Formula & Symmetry & Case & experiment & Theory & Remark & Result \\
\hline
Mo4 Si3 V1 & No. 140 & (101) facet, 4.3 Å thick & - & HSE & - & density of states N(E) averaged over approximately E_F ± 0.2 eV 0.418 states/eV per atom \\
TiW2NbO8 & Cmm2 & (010) surface, 6.9 Å film & - & LDA & - & density of states N(E) averaged over approximately E_F ± 0.2 eV 0.492 states/eV per atom \\
PdAu3 & P63/mmc & (0001) surface, 9.4 Å film & - & GGA-PBEsol & doubtful & density of states N(E) averaged over approximately E_F ± 0.2 eV 0.411 states/eV per atom \\
As2 Hf4 P1 Sb1 & No. 187 & (11-20) facet, 5.6 Å thick & - & HSE & - & density of states N(E) averaged over approximately E_F ± 0.2 eV 0.272 states/eV per atom \\
Au3 Cu7 & No. 12 & (100) facet, 19.9 Å thick & - & HSE & - & density of states N(E) averaged over approximately E_F ± 0.2 eV 0.199 states/eV per atom \\
Ac2 Cu2 O5 & No. 12 & - & - & r²SCAN & - & density of states N(E) averaged over approximately E_F ± 0.2 eV 0.224 states/eV per atom \\
La2 Sb1 & No. 129 & (101) facet, 16.4 Å thick & - & HSE & - & density of states N(E) averaged over approximately E_F ± 0.2 eV 0.922 states/eV per atom \\
In1 Ni2 Np2 & No. 127 & (100) facet, 10.5 Å thick & - & HSEsol & not the ground state & density of states N(E) averaged over approximately E_F ± 0.2 eV 0.448 states/eV per atom; near-E_F spin polarization 8.11 %; maximum local spin moment 3.675 μB \\
Co2 Ir3 Ru2 & No. 12 & (100) facet, 8.7 Å thick & - & r²SCAN+rVV10 & - & density of states N(E) averaged over approximately E_F ± 0.2 eV 1.115 states/eV per atom; near-E_F spin polarization -17.61 %; maximum local spin moment 2.048 μB \\
Al2 Si1 Zr1 & No. 139 & (100) facet, 9.6 Å thick & - & LDA & - & density of states N(E) averaged over approximately E_F ± 0.2 eV 0.408 states/eV per atom \\
Ti2FeAl3 & P63/mmc & (10-10) surface, 8.7 Å film & - & GGA-PBEsol & - & density of states N(E) averaged over approximately E_F ± 0.2 eV 1.091 states/eV per atom; near-E_F spin polarization 3.34 %; maximum local spin moment 0.421 μB \\
Ge2 Np1 Pd2 & No. 139 & (100) facet, 8.2 Å thick & - & LDA & - & density of states N(E) averaged over approximately E_F ± 0.2 eV 2.462 states/eV per atom; near-E_F spin polarization 74.19 %; maximum local spin moment 3.826 μB \\
BaMn2Ge2 & I4/mmm & - & ordered moment = 3.6 μB (for Mn, roughly, at 2 K, by neutron diffraction) & SOGGA & - & density of states N(E) averaged over approximately E_F ± 0.2 eV 0.610 states/eV per atom; near-E_F spin polarization -47.30 %; maximum local spin moment 2.290 μB \\
Ga3 Ni1 Sr1 & No. 107 & - & - & HSE & - & density of states N(E) averaged over approximately E_F ± 0.2 eV 0.387 states/eV per atom \\
Fe1 Ge2 Ru1 Sr1 & No. 119 & (100) facet, 6.1 Å thick & - & GGA-PBEsol & - & density of states N(E) averaged over approximately E_F ± 0.2 eV 0.780 states/eV per atom; near-E_F spin polarization -45.21 %; maximum local spin moment 2.336 μB \\
Cu1 Rh1 Se4 & No. 10 & (100) facet, 9.6 Å thick & - & r²SCAN+SOC & - & density of states N(E) averaged over approximately E_F ± 0.2 eV 0.603 states/eV per atom \\
Au1 Ni6 Zn5 & No. 10 & (001) facet, 18.7 Å thick & - & vdW-DF-cx & - & density of states N(E) averaged over approximately E_F ± 0.2 eV 0.437 states/eV per atom \\
Pt3 V1 Zn2 & - & (110) thin film, film thickness ca. 8 Å, Miller indices {110} referred to the underlying tetragonal lattice & - & HSEsol & - & density of states N(E) averaged over approximately E_F ± 0.2 eV 0.437 states/eV per atom \\
Ge3 Zr1 & - & (001) thin film, thickness ≈ 10 Å, Y substituted for the outermost Zr & - & r²SCAN & - & density of states N(E) averaged over approximately E_F ± 0.2 eV 0.380 states/eV per atom \\
Cu2SbTe3 & Cc & (010) surface, 7.3 Å film & - & HSE & - & density of states N(E) averaged over approximately E_F ± 0.2 eV 0.589 states/eV per atom \\
Hf2 Nb2 Zn1 & No. 139 & - & - & LDA & - & density of states N(E) averaged over approximately E_F ± 0.2 eV 1.017 states/eV per atom \\
Cu1 F6 Pt1 & No. 148 & - & - & LDA & - & density of states N(E) averaged over approximately E_F ± 0.2 eV 0.678 states/eV per atom; near-E_F spin polarization -97.63 %; maximum local spin moment 0.593 μB \\
PdAg8 & I4/mmm & - & - & r²SCAN+SOC & - & density of states N(E) averaged over approximately E_F ± 0.2 eV 0.241 states/eV per atom \\
Fe3Co2Ni7 & C2 & (001) surface, 18.1 Å film & - & BEEF-vdW & - & density of states N(E) averaged over approximately E_F ± 0.2 eV 0.828 states/eV per atom; maximum local spin moment 2.858 μB \\